First-principles data

Q: What does DFT-HSE06 give for BaUO2F4 (C2/m)?
A: The calculated least direct gap is 4.91 eV.

Q: What does r²SCAN+rVV10 give for Mn5Si3-type Y5Si3?
A: The spin polarisation of the current, negative for the minority spin is 0.0 %, the root-mean-square Fermi velocity is 2.28 10⁵ m/s, the lowest plasma frequency of any direction is 1.67 eV, the resistivity times mean free path is 42.7 10⁻¹⁶ Ω m², the resistivity times mean free path, along the best axis is 35.3 10⁻¹⁶ Ω m² and the resistivity times mean free path, along the worst axis is 47.8 10⁻¹⁶ Ω m².

Task: estimate the r²SCAN+rVV10 result for lead polonide (Fm-3m).
Answer: volume 36.2 Å³/atom
When PbPo (Fm-3m) is measured, the volume is 35.77 Å³/atom (diffraction).

Q: What does DFT-r2SCAN give for Li2BeSiO4 (Pc)?
A: The energy of formation is -2.83 eV/atom.

Task: estimate the DFT-PBEsol result for iridium oxide (P42/mnm) (wavelength: 633, thickness: 200).
Answer: least plasma energy over polarisations 3.27 eV, ratio of the second-greatest to the greatest of the three principal plasma energies 1, reflectance at 633 nm 20 %, plasmonic quality −ε1/ε2 at 633 nm 0.00, lightness L* 48 and redness a* 11

Task: estimate the r²SCAN+rVV10 result for 211 MAX phase vanadium aluminum carbide.
Answer: highest plasma frequency of any direction 4.78 eV and difference between the highest and the lowest plasma frequency 2.60 eV

Task: estimate the DFT-PBEsol result for Cu1 In2 (Fm-3m).
Answer: density 7.94 g/cm³ and states at Fermi level 0.33 per eV per atom

Q: What does DFT-r2SCAN give for InTa2S4 (Imm2)?
A: The density is 6.48 g/cm³, the cohesive energy is 5.41 eV/atom and the states at Fermi level is 0.316 per eV per atom.

Q: What does DFT-r2SCAN give for In8 Ir1 La2 (P4/mmm)?
A: The energy of formation is -0.56 eV/atom.

Q: What does DFT-r2SCAN give for Cu1 La1 Se1 Te1 (Pmmn)?
A: The density is 6.32 g/cm³, the cohesive energy is 4.50 eV/atom and the states at Fermi level is 0.16 per eV per atom.

Task: estimate the HSE06, on the structure from r²SCAN+rVV10, of the electrons alone, at long wavelengths result for orthorhombic carnegieite NaAlSiO4.
Answer: refractive index in HSE06 1.513 and birefringence in HSE06 0.003
When NaAlSiO4 (carnegieite) is measured, the size of the birefringence is 0.005 (at 589 nm). When NaAlSiO4 (nephelite, P63) is measured, the refractive index is 1.537 (at 589 nm, single value).

Q: What does linear response in r²SCAN give for Ba1 Nb4 O6 (P4/mmm)?
A: The electron-phonon coupling λ in r2SCAN is 0.26.

Task: estimate the DFT-r2SCAN result for CsRbCoH5 (Ama2).
Answer: density 3.39 g/cm³ and cohesive energy 2.42 eV/atom

Task: estimate the r²SCAN+rVV10 result for rubidium peroxide (P-62m).
Answer: density 4.13 g/cm³, energy above competing phases 28 meV/atom and cohesive energy 3.00 eV/atom
Experiment gives Rb2O2 (Immm) a density of 3.8 g/cm³.

Q: What does DFT (LDA) give for Ba2 Cd1 H6 (Fm-3m)?
A: The net moment is 0.00 μB/atom.

Task: estimate the DFT-r2SCAN result for BaPbLaF7 (Cm).
Answer: density 6.27 g/cm³ and cohesive energy 5.29 eV/atom